## SrCu3O4 [P4/mmm]
r2SCAN meta-GGA results
formation energy per atom: -1.33 eV/atom

## Pb2Cd2BeSe5 [Cm]
MACE-MPA-0 (machine-learned potential) results
formation energy per atom: -0.53 eV/atom

## Hg3PbTe4 [Pm-3m]
optB88-vdW results
remark: doubtful: it includes the strain energy of another functional's geometry
formation energy per atom: -0.07 eV/atom

## In4Se5S3 [Cm], ordered Cm structure with 52% unlike-atom pairs
vdW-DF2 results
remark: doubtful: it includes the strain energy of another functional's geometry
formation energy per atom: -0.30 eV/atom

## V5RhIn2 [P-4m2]
DFT-LDA results
remark: doubtful: it includes the strain energy of another functional's geometry
formation energy per atom: -0.01 eV/atom

## Sc3FeO6 [Cmc2_1]
r2SCAN meta-GGA results
remark: not the ground state
formation energy per atom: -3.27 eV/atom

## stannite copper iron tin sulfide
WC results
remark: not the ground state; doubtful: it includes the strain energy of another functional's geometry
formation energy per atom: -0.36 eV/atom
experiment: formation enthalpy = -417.3 kJ/mol (298.15 K, calorimetry of reaction from binary sulfides)

## C20H28F2O4 [P2_1/c]
rVV10 results
formation energy per atom: -0.35 eV/atom

## CoMn7B4 [Amm2]
DFT (PBEsol) results
remark: doubtful
formation energy per atom: -0.45 eV/atom

## CaCu2S2 [P-3m1]
SevenNet-0 (machine-learned potential) results
formation energy per atom: -0.94 eV/atom

## La5PAs4 [Immm]
DFT (PBEsol) results
formation energy per atom: -1.54 eV/atom

## Hf2TlC [P63/mmc]
DFT (PBEsol) results
formation energy per atom: -0.72 eV/atom

## Ge3SeSTe [C2/c]
DFT (PBEsol) results
formation energy per atom: -0.15 eV/atom

## Hf5Ni3 [P4/mmm]
PET-OMat-S (machine-learned potential) results
formation energy per atom: -0.34 eV/atom

## HfMo2Se2Te4 [P3m1]
MS1 results
remark: doubtful: it includes the strain energy of another functional's geometry
formation energy per atom: -0.57 eV/atom

## Cd2PbS3 [P-3m1]
DFT-LDA results
remark: doubtful: it includes the strain energy of another functional's geometry
formation energy per atom: -0.59 eV/atom

## Pd9InSn2 [P4/mmm]
PET-OMat-S (machine-learned potential) results
formation energy per atom: -0.50 eV/atom

## VZnCd2Sn3 [C2/m]
DFT (PBEsol) results
remark: not the ground state
formation energy per atom: 0.21 eV/atom

## WRu8 [I4/mmm]
HSE06 hybrid DFT results
formation energy per atom: 0.12 eV/atom

## C10H2F4O2S [P-1]
r²SCAN+rVV10 results
remark: doubtful: it includes the strain energy of another functional's geometry
formation energy per atom: -0.47 eV/atom

## Ba2EuSb2 [P-3m1]
HSE06 hybrid DFT results
formation energy per atom: -1.16 eV/atom

## InSb (indium(III) antimonide) [C2/m]
RPA@r²SCAN results
formation energy per atom: 0.11 eV/atom
experiment: InSb (cubic, F-43m): formation enthalpy = -30.5 kJ/mol (298 K)

## BaRu2SiP [I4mm]
DFT (PBEsol) results
formation energy per atom: -0.80 eV/atom

## C11b niobium disilicide
r2SCAN meta-GGA results
formation energy per atom: -0.42 eV/atom
experiment: NbSi2 (P6222): formation enthalpy = -138 kJ/mol (298 K)